First-principles data

1. NaCl: BLYP formation enthalpy -1.93 eV atom⁻¹ [experimental value: formation enthalpy -411 kJ/mol (298 K, thermochemical table)]
2. InGaAl₂O₆ [Pm], 2:2 superlattice: r2SCAN (remark: doubtful: it includes the strain energy of another functional's geometry) formation enthalpy -2.56 eV atom⁻¹
3. HfTiSi2C4 [P3m1], 1 + 1 superlattice: PBEsol computed band-gap energy 0.94 eV
4. MgCdZn2O4 [P3m1], 1 + 1 superlattice: SevenNet-0 (machine-learned potential) formation enthalpy -1.63 eV atom⁻¹
5. CsKPtC₂ [P2/c], 2:2 superlattice: PBEsol volume per atom 25.8 Å³ per atom
6. ZrClF [P6₃/mmc]: SevenNet-l3i5 (machine-learned potential) volume per atom 23.6 Å³ per atom
7. PtPdSi₂ [P2₁/m]: PBEsol (remark: doubtful: it includes the strain energy of another functional's geometry) formation enthalpy -0.68 eV atom⁻¹
8. ordered Cd₀.₅Hg₀.₅O [P3m1]: PBEsol volume per atom 16.8 Å³ per atom [experimental value: Cd0.5Hg0.5O (C2/m): volume 15.04 Å³/atom (diffraction)]
9. FeCoPdNi [Pmmm]: LDA magnetic moment 1.37 μB per atom [experimental value: Fe0.25Co0.25Ni0.25Pd0.25 (alloy, Fm-3m): saturation moment per atom 1.478 μB (magnetization isotherm at 50 K)]
10. WMo₂ [Fmmm]: r2SCAN computed band-gap energy 0.00 eV
11. TaTiRu₂Rh₂Co₂ [Pmmm], 2:2 superlattice: PBEsol volume per atom 13.1 Å³ per atom
12. EuTl₂ [P6₃/mmc]: LDA magnetic moment 2.33 μB per atom
13. Al₂GaP₃ [P3m1]: GFN1-xTB (tight binding) volume per atom 21.8 Å³ per atom
14. MgSiS₃, nanosheet, bilayer, 180° twist, S on top of S: rev-vdW-DF2 near-Fermi-level density of states (DOS, window half-width ≈ 0.2 eV) 0.326 states/eV per atom, interlayer binding energy of the bilayer 0.304 J/m^2
15. TaS₂, nanosheet, two monolayers in the same orientation, sulfur above sulfur: LDA near-Fermi-level density of states (DOS, window half-width ≈ 0.2 eV) 0.759 states/eV per atom
16. MgScAu₆ [P6̄m2], 1:1 superlattice: r2SCAN volume per atom 17.7 Å³ per atom
17. Au₂CuPdIn₃Sn [Pmm2], 3:3 superlattice: PBE computed band-gap energy 0.00 eV
18. AgPb [P4/mmm], 1 + 1 superlattice: PBE near-Fermi-level density of states (DOS, window half-width ≈ 0.4 eV) 0.349 states/eV per atom, isotropically averaged Drude plasma energy 7.622 eV, ħω_p,ab 7.580 eV, c-axis unscreened plasma energy 7.707 eV, direction-averaged ρλ 10.91 10⁻¹⁶ Ω m², resistivity–mean free path product in the basal plane 11.09 10⁻¹⁶ Ω m²
19. SrScSi₄ [I4̄m2]: SevenNet-l3i5 (machine-learned potential) formation enthalpy -0.29 eV atom⁻¹
20. BaNiPdAs₂ [P2/m], 2:2 superlattice: PET-OMat-S (machine-learned potential) volume per atom 21.7 Å³ per atom
21. MnP-type PdSi [Pnma]: PET-MAD-S 1.6 (machine-learned potential) volume per atom 14.7 Å³ per atom [experimental value: volume 14.65 Å³/atom (diffraction)]
22. HfSSe [P6₃mc]: PBE+D3(BJ) computed band-gap energy 0.00 eV
23. ordered Al₀.₅In₀.₅N [Cm]: PBE volume per atom 13.1 Å³ per atom
24. Li₂TaNbO₆ [R3], 2:2 superlattice: PET-MAD-S 1.6+D3(BJ) (machine-learned potential) volume per atom 10.3 Å³ per atom